We ran RPBE on a sheet of TaPbPCl and found that its density of states within about 0.2 eV of the Fermi level is 0.312 states/eV per atom.
We ran rigid-ion Morse (force field) on rutile tin dioxide (+1% biaxial strain in the (001) plane) (remark: without LO-TO splitting) and found that its top optical phonon is 834 cm⁻¹. As measured, unstrained SnO2 (P42/mnm) has a highest zone-centre phonon of 781 cm⁻¹ (Raman).
When Hf$_3$Si$_3$N$_8$ (P$\bar{6}$) is calculated with PET-OMAD-S (machine-learned potential), the volume is 13 Å³ per atom.
We ran r2SCAN meta-GGA on ZnMgO$_2$ (R$\bar{3}$m) and found that its calculated band gap is 3.3 eV. In the lab, Mg0.5Zn0.5O (alloy) shows a band gap of 4.5 eV (film, metastable solid solution).
When Nb$_2$TaP$_3$ (I4/mmm) is calculated with SevenNet-l3i5 (machine-learned potential) (remark: doubtful: it relaxed to a cell whose proportions differ from the given one's by over 8%), the shear modulus (Hill average) is 44.63 GPa, the Young's modulus (Hill average) is 121.0 GPa, the elastic constant C11 is 225.9 GPa, the elastic constant C12 is 167.0 GPa, the elastic constant C13 is 113.5 GPa and the elastic constant C33 is 128.0 GPa.
When In$_3$PdNi$_2$ (Cmmm) (at 3 GPa) is calculated with r2SCAN meta-GGA, the longest distance from Pd to its first shell of neighbours is 2.729 Å and the change in volume is -2.422 %.
We ran DFT (PBE) on rock-salt lead selenide (+1.6% biaxial strain in the (001) plane) and found that its hole mass (harmonic mean over directions) is 0.145 m_e, its energy relative to the unstrained cell is 5.523 meV/atom and its mean in-plane stress, positive in tension is 1.806 GPa. Experiment gives unstrained PbSe (Fm-3m) a hole mass of 0.34 m_e (300 K).
When InAlP2 (R3m) is calculated with GFN1-xTB (tight binding), the volume is 24 Å³ per atom.
We ran DFT (PBEsol) on HgZnTe2 (R3m) (-1.2% biaxial strain in the (0001) plane) and found that its strain normal to the (0001) plane is 0.899 %.
We ran PBE+D3(BJ) on V$_2$Mo$_2$S$_5$Se$_3$ (P3m1) (-0.8% uniaxial strain along [1-100]) and found that its volume is 18 Å³ per atom.
When Ni$_5$CoO$_6$ (P$\bar{3}$m1) is calculated with PET-OMat-S (machine-learned potential), the shear modulus (Hill average) is 87.99 GPa, the Young's modulus (Hill average) is 227.1 GPa, the elastic constant C11 is 294.3 GPa, the elastic constant C12 is 118.6 GPa, the elastic constant C13 is 127.0 GPa and the elastic constant C33 is 289.0 GPa.
When AuCuCd2Pb2 (F222) (+3% uniaxial strain along [001]) is calculated with DFT (PBE), the volume is 23 Å³ per atom.